[r2SCAN] Mn₂FeN₂ (I4/mmm): net magnetic moment μ = 0.00 Bohr magnetons per atom
[r2SCAN] La4CoFeTi2Ge2N6 (P-4m2) (remark: the magnetic order is undecided): maximum local moment m_max = 2.45 μ_B, magnetic polarization J = 0.04 T, magnitude of the spin polarization at the Fermi level = 18 %
[r2SCAN] Y4Ge (P21/c), no spin: ρ = 4.79 g/cm3, cohesive energy = 4.48 eV/atom, density of states at the Fermi level = 1.409 per eV per atom
[r2SCAN+rVV10] CsIBr₂ (cesium dibromoiodide) (Pnma): B_0 = 12 GPa
[the learned potential PET-MAD, at its own relaxed structure and not DFT's] Pd₃P (Pmmn): V_0 (MLIP-relaxed structure) = 15.03 A^3/atom, formation energy ΔE_f with structures relaxed and evaluated by a machine-learned interatomic potential = -0.393 eV/atom, energy relative to competing phases from a machine-learning potential at its own optimized geometries = 126 meV atom⁻¹; vs experiment: Pd3P (Pnma): volume 14.35 Å³/atom (diffraction)
[HSE06] Sr₄PbO₆ (R3̄c): computed band gap = 3.55 eV
[r2SCAN+U] KNiO2 (C2/m): ρ = 4.57 g/cm3
[r2SCAN] SrNb (P3̄m1) (remark: the magnetic order is undecided): maximum local moment m_max = 0.23 μ_B, magnetic polarization J = 0.00 T, magnitude of the spin polarization at the Fermi level = 0.00 %, energy by which FM order is favored over the best competing order = -2 meV per magnetic atom
[r2SCAN] Sr3NiPt5 (Imma), no spin: ρ = 10.42 g/cm3, cohesive energy = 5.00 eV/atom, density of states at the Fermi level = 0.307 per eV per atom
[r2SCAN+U+rVV10] Fe₆O₁₁H₄ (C2): ρ = 4.59 g/cm3, energy relative to competing phases = 43 meV atom⁻¹
[r2SCAN] Cr₅Ge (P4/mmm): maximum local moment m_max = 2.59 μ_B, magnetic polarization J = 0.30 T, magnitude of the spin polarization at the Fermi level = 75 %
[r2SCAN] Mn2FeS3 (I-4m2): ρ = 3.54 g/cm3, energy relative to competing phases = 23 meV atom⁻¹, cohesive energy = 4.24 eV/atom
[r2SCAN] LaRhB (R3m): net magnetic moment μ = 0.00 Bohr magnetons per atom
[r2SCAN+rVV10] MgPdInSb3 (P3m1): ρ = 6.27 g/cm3, energy relative to competing phases = 85 meV atom⁻¹, cohesive energy = 3.19 eV/atom, density of states at the Fermi level = 0.33 per eV per atom
[diffusion Monte Carlo on cohesion (with LDA's fixed nodes, against r2SCAN)] anti-Ruddlesden-Popper Ba₄Sb₂O: change in cohesive energy on going from DFT to diffusion QMC = -0.17 eV/atom
[r2SCAN] CrFeAs (P-62m): E_form = -0.14 eV/atom